HfTi3Nb2N6 (P3m1), at 6 GPa by DFT-r2SCAN -> volume 10.1 Å³/atom
ordered In₀.₇₅Ga₀.₂₅ (Cmmm, #65) by DFT-PBEsol -> volume 23.7 Å³/atom
KMo₃Se₃ (P6₃/m, #176) by CHGNet 0.3.0 (machine-learned potential) -> volume 24.5 Å³/atom
Al₂O₆PbZr (I4̄2m, #121), at 5 GPa by DFT-PBEsol -> volume 10.1 Å³/atom
CuAu-ordered GaSb₀.₅As₀.₅, +1.5% isotropic strain within the (100) plane by PET-OMAD-S+D3(BJ) (machine-learned potential) -> volume 25.2 Å³/atom
AlGa₂N₃ (P6₃mc, #186) by DFT-PBEsol -> volume 11.1 Å³/atom
ReTe₄V (P6̄m2, #187), at 3 GPa by rVV10 -> volume 24.9 Å³/atom
ordered LiTa₀.₅Nb₀.₅O₃ (C2, #5) by MACE-MPA-0 (machine-learned potential) -> volume 12.6 Å³/atom
SnGe3 (P-3m1) by RPBE -> volume 27.7 Å³/atom
CuN₄Sc₂Si (P6̄m2, #187) by DFT-PBEsol -> volume 11.4 Å³/atom
tridymite-type AlO₄P (P6₃mc, #186) by DFT-PBE -> volume 17.9 Å³/atom [experiment: AlO4P (P3121): volume = 12.86 Å³/atom (diffraction)]
Pb3HfZr2O9 (P3m1), -1.5% biaxial strain in the (0001) plane by DFT-PBEsol -> volume 14.2 Å³/atom